First-principles data

beryllium zinc sulfide BeZn3S4 (P-43m, cubic), -0.8% strain applied along the [001] axis by PBEsol => strain energy 0.275 meV atom⁻¹, uniaxial stress (tension positive) -0.558 GPa
magnesium yttrium telluride MgY2Te4 (R-3m, rhombohedral) by HSE06+D3 => calculated smallest direct gap 2.644 eV
Mg2Hg2S3Se (R3m) by PBEsol => compression modulus 55 GPa
Cd6Se2TeS3 (P1, triclinic) by PET-MAD-S 1.6 (machine-learned potential) => average volume per atom 28.0 Å^3/atom
barium trisulfide (P-42_1m, tetragonal), biaxial ε∥ = +1%, (001) plane by HSE06 => calculated smallest direct gap 2.504 eV, strain energy 1.117 meV atom⁻¹, direction-averaged in-plane stress σip (positive for tension) 0.791 GPa; vs expt.: BaS3 (P-421m): optical gap 2.6 eV (give or take 0.1, at room temperature, from a Tauc plot of transmittance, on a polycrystalline film)
HfV2SSe5 (P3m1, trigonal) by HSE06+D3(BJ) => net magnetic moment μ 0.22 μ_B/atom
Ba2IrAuN (P4/mmm) by r2SCAN => formation energy per atom -0.77 eV/atom
calcium palladium nickel phosphide CaPdNiP2 (F222, orthorhombic) by PBEsol => density of electronic states g(E) within roughly 0.4 eV on either side of the Fermi level 0.456 states/eV per atom
SrSb2O4 (C2/m, monoclinic) by rVV10 => conduction-band effective mass 0.84 m0
α-titanium, +0.5% strain applied along the [11-20] axis by r²SCAN+rVV10 => average volume per atom 17.2 Å^3/atom; vs expt.: unstrained Ti (P63/mmc): volume 17.66 Å³/atom (diffraction)
barium rhodium iridium silicide BaRhIrSi2 (I-4m2, tetragonal) by PBEsol => formation energy per atom -0.86 eV/atom
magnesium platinum silver antimonide MgPt4AgSb (P4/mmm, tetragonal) by r2SCAN => density ρ 14.24 g/cm^3, average distance from each atom to its closest neighbor 2.713 angstrom, lattice parameter a 4.022 angstrom, cell length c 7.457 angstrom, avg. NN distance at the Ag site (12 neighbors) 2.824 angstrom
hafnium niobium carbide HfNbC (R3m, rhombohedral), in the unit cell of TiNbC by PBEsol => average distance from each atom to its closest neighbor 2.142 angstrom, avg. NN distance at the Hf site (3 neighbors) 2.190 angstrom
Rb4Pd2As3P (Pm) by MACE-MPA-0 (machine-learned potential) => Hill shear modulus 10.67 GPa, polycrystalline Young's modulus (Hill) 27.69 GPa, frequency of the highest optical mode at Γ in the computed cell 355.2 1/cm, alloy formation enthalpy from the Cmcm parent compounds Rb2PdP2 and Rb2PdAs2 -2.098 meV atom⁻¹, Voigt-Reuss-Hill Poisson ratio ν_VRH 0.297, polycrystalline P-wave velocity 2.935 km/s
copper silver cobalt bromide CuAgCoBr4 (I-4, tetragonal), +3% strain applied along the [110] axis by PBE0 => lowest zone-center optical phonon frequency (negative if imaginary) 36.00 1/cm
A15 Ta3Au, +1% strain applied along the [001] axis by r2SCAN => density of electronic states g(E) within roughly 0.2 eV on either side of the Fermi level 1.383 states/eV per atom, strain energy 1.840 meV atom⁻¹, uniaxial stress (tension positive) 3.464 GPa
ordered MgS0.8Te0.2 (I-4m2, tetragonal), biaxial ε∥ = +1%, (001) plane by PBEsol => average volume per atom 24.5 Å^3/atom
cadmium germanium diphosphide chalcopyrite by r2SCAN => formation energy per atom -0.17 eV/atom; vs expt.: formation enthalpy -97.2 kJ/mol
MgLu2GeO6 (R3, rhombohedral) by SevenNet-0+D3(BJ) (machine-learned potential) => lowest zone-center optical phonon frequency (negative if imaginary) 117.5 1/cm
Zr2TiAu intermetallic (P4/mmm, tetragonal), biaxial ε∥ = +0.8%, (100) plane by HSE06 (remark: doubtful) => mean Fermi speed 2.978 10⁵ m/s
barium magnesium sulfide BaMgS2 (Pnma, orthorhombic) by r2SCAN => average volume per atom 26.4 Å^3/atom
alpha-germanium monotelluride (R3m, rhombohedral), shear strain of +5.4% between the [11-20] and [1-100] directions by HSEsol => calculated smallest direct gap 1.031 eV
W3VSi2C6 (P3m1, trigonal), P = 2.5 GPa by r2SCAN => lattice parameter a 3.100 angstrom, cell length c 16.77 angstrom, density ρ 8.697 g/cm^3, average distance from each atom to its closest neighbor 1.939 angstrom, shortest bond length from Si to its first coordination sphere 1.873 angstrom, maximum distance from Si to its first-shell neighbors 1.948 angstrom
VNb (Fd-3m), on the lattice of TaNb by BEEF-vdW (remark: doubtful; without LO-TO splitting) => highest phonon wavenumber at q = 0 (without LO–TO splitting) 182 1/cm
MgHgSi2As3P (P1) by r²SCAN+rVV10 (remark: doubtful: it includes the strain energy of another functional's geometry) => formation energy per atom -0.24 eV/atom
strontium lead arsenide SrPbAs (Cmcm, orthorhombic) by PBEsol => compression modulus 41 GPa
RbPbSbBr2Cl4 (C2, monoclinic) by revTPSS (remark: doubtful: it includes the strain energy of another functional's geometry) => alloy formation enthalpy from the P312 parent compounds RbPbSbCl6 and RbPbSbBr6 -0.478 meV atom⁻¹
kesterite copper zinc tin selenide, shear strain of +4.5% between the [110] and [001] directions by r2SCAN (remark: without LO-TO splitting) => highest phonon wavenumber at q = 0 (without LO–TO splitting) 228 1/cm; vs expt.: unstrained Cu2ZnSnSe4 (I-4): highest zone-centre phonon 236 cm⁻¹ (powder, Raman)
palladium tin selenide Pd3SnSe5 (R3, rhombohedral) by PBEsol (remark: without LO-TO splitting) => highest phonon wavenumber at q = 0 (without LO–TO splitting) 211 1/cm
strontium magnesium selenide Sr2MgSe3 (P-3m1, trigonal), in the unit cell of Sr2MgS3 by DD-r²SCANH => calculated smallest direct gap 4.300 eV
ordered AgGaSe1.5Te0.5 (C2, monoclinic) by HSE06 => average volume per atom 26.5 Å^3/atom
AlB2N3 (I-4m2, tetragonal), biaxial ε∥ = +2.25%, (110) plane by PBEsol => strain energy 12.58 meV atom⁻¹, direction-averaged in-plane stress σip (positive for tension) 12.07 GPa